DFT results

compound, symmetry, functional, result, expt.
CuSe, "P63mc, No. 186", r²SCAN, heat of formation -0.18 eV per atom, "CuSe (P63/mmc): formation enthalpy = -39.6 kJ/mol (at 298 K, by calorimetry)"
K4YSb3Te8, "P4332, No. 212", r²SCAN+rVV10, shear modulus 20 GPa; elastic modulus 49 GPa, -
BaZnSe2, "Pnma, No. 62", r²SCAN, average volume per atom 28.3 A^3/atom, -
V2W, "I4/mmm, No. 139", r²SCAN, magnetization M 0.00 μB per atom, -